## Br2O2Sr2Zn (C2/m), +1% isotropic strain within the (100) plane
MACE-MPA-0 (machine-learned potential) results
mean atomic volume: 22.7 Å³/atom

## TaNi2Al (Fm-3m)
DFT (r2SCAN) results
mean atomic volume: 13.1 Å³/atom

## rock-salt NaBr (Fm-3m), at 3 GPa
DFT (r2SCAN) results
mean atomic volume: 23.5 Å³/atom
experiment: NaBr (Fm-3m) at ambient pressure: volume = 26.65 Å³/atom (305 K, diffraction)

## InAl3P2SbAs (Amm2), at 3 GPa
DFT (r2SCAN) results
mean atomic volume: 23.5 Å³/atom

## MgTe4Zn3 (Amm2)
DFT (r2SCAN) results
minimum optical phonon frequency ω_min at the Γ point (imaginary modes negative): 12.56 1/cm

## Ag2NaRbSe2 (P-3m1), in the unit cell of KNaAg2Se2
M05-2X results
calculated band-gap energy: 3.60 eV

## CaCsP (P-62m)
DFT (r2SCAN) results
volumetric mass density: 3.402 g/cm3
average nearest-neighbor distance: 3.300 angstrom
unit-cell edge length a: 8.656 angstrom
c: 4.602 angstrom
average Cs-site bond length (12 nearest neighbors): 3.623 angstrom

## GeSr2 (Fm-3m)
DFT-PBEsol results
incompressibility: 30 GPa

## CaAgCl3 (P-31m)
DFT-PBEsol results
Hill-averaged shear modulus GH: 5.10 GPa
VRH Young's modulus: 14.09 GPa
single-crystal elastic constant C11: 39.94 GPa
single-crystal elastic constant C12: 23.66 GPa
single-crystal elastic constant C13: 11.11 GPa

## Cu2Sc3Zn (P4/mmm)
DFT-PBEsol results
remark: without LO-TO splitting
highest phonon wavenumber at q = 0 (without LO–TO splitting): 237 1/cm

## GeO4Zn2 (Cmc21)
DFT-PBEsol results
static dielectric constant κ: 28.5
experiment: GeO4Zn2 (R-3): static permittivity = 7.02 (polycrystal, infrared dispersion analysis)

## AlB3N4 (P-43m), +3% strain applied along the [111] axis
DFT (LDA) results
mean atomic volume: 7.0 Å³/atom

## CuMoTi2 (P4/mmm), in the unit cell of Ti2MoAl
DFT-PBEsol results
ρλ perpendicular to the c-axis: 8.984 10⁻¹⁶ Ω m²
out-of-plane (c-axis) ρλ product: 9.460 10⁻¹⁶ Ω m²

## CsGeTlCl6 (P312)
r2SCAN+SOC results
mean atomic volume: 35.5 Å³/atom

## B11 TiAu (P4/nmm), +1.12% shear strain between [110] and [001]
DFT-PBEsol results
electronic density of states near the Fermi level (within about 0.2 eV): 0.523 states/eV per atom
mean magnitude of the group velocity on the Fermi surface: 4.202 10⁵ m/s
ΔE vs. the undeformed cell: 0.633 meV/atom
shear component of the stress tensor: 1.110 GPa

## AlMg3Sc4 (P4/mmm)
MACE-MPA-0 (machine-learned potential) results
minimum optical phonon frequency ω_min at the Γ point (imaginary modes negative): 93.42 1/cm

## HfPdPtY (F-43m)
BLYP results
calculated band-gap energy: 0.00 eV

## CaZr2Ru2 (I4/mmm)
PET-OMat-S (machine-learned potential) results
remark: without LO-TO splitting
highest phonon wavenumber at q = 0 (without LO–TO splitting): 237 1/cm

## CoGa (R-3m)
PET-OMAD-S (machine-learned potential) results
νH: 0.349
polycrystalline longitudinal sound velocity: 5.310 km/s
vt (polycrystal): 2.559 km/s
Debye characteristic temperature from elastic data: 379.9 K

## AgAlGa2La (I-4m2)
DFT-PBEsol results
bulk resistivity at room temperature: 18.2 μΩ-cm

## NaMoAl2F6 (Fm-3m)
DFT-PBEsol results
minimum optical phonon frequency ω_min at the Γ point (imaginary modes negative): -156.7 1/cm

## CsF6KZr (P312), -3% isotropic strain within the (10-10) plane
DFT (r2SCAN) results
mean atomic volume: 22.4 Å³/atom

## CdSe4SiTl2 (I-42m)
SOGGA11 results
remark: doubtful: it relaxed to a cell whose proportions differ from the given one's by over 8%
calculated Eg (direct): 0.926 eV

## W2NbMo5 (C2/m)
MACE-MPA-0 (machine-learned potential) results
Hill-averaged shear modulus GH: 118.2 GPa
VRH Young's modulus: 314.8 GPa
νH: 0.332
polycrystalline longitudinal sound velocity: 6.223 km/s
vt (polycrystal): 3.123 km/s
Debye characteristic temperature from elastic data: 413.0 K

## HfPtS6Zr (Cm)
r2SCAN+SOC results
calculated Eg (direct): 1.447 eV

## F6Na2Ti (P-62m)
DFT-PBEsol results
electron band mass: 2.51 m_0

## Al4Rh3Ru (Pmmm)
DFT-PBEsol results
minimum optical phonon frequency ω_min at the Γ point (imaginary modes negative): 123.6 1/cm
λe-ph: 0.064
mean free path le of conduction electrons at 300 K: 62.62 nm

## tetragonal LaNbO4, -3% strain applied along the [001] axis
G0W0+BSE results
remark: doubtful
ground-state direct-exciton binding energy: 0.871 eV
excitation energy of the lowest-lying bright excitonic state: 5.673 eV
589 nm refractive index with excitonic contributions included: 2.122
experiment: unstrained LaNbO4 (fergusonite, C2/c): refractive index = 2.187 (single crystal, greatest principal value)

## PNO (I212121), -1% biaxial strain in the (010) plane
DFT (r2SCAN) results
longest N–neighbour distance in the first coordination sphere: 1.558 angstrom
strain component in the direction normal to (010): 0.044 %

## Hf2V (P4/nmm)
LAK results
electronic density of states near the Fermi level (within about 0.4 eV): 1.115 states/eV per atom

## Ta3In (Pm-3n)
DFT-PBEsol results
minimum optical phonon frequency ω_min at the Γ point (imaginary modes negative): 64.42 1/cm

## GaIn2N6Sc3 (Amm2)
DFT (r2SCAN) results
mean atomic volume: 11.6 Å³/atom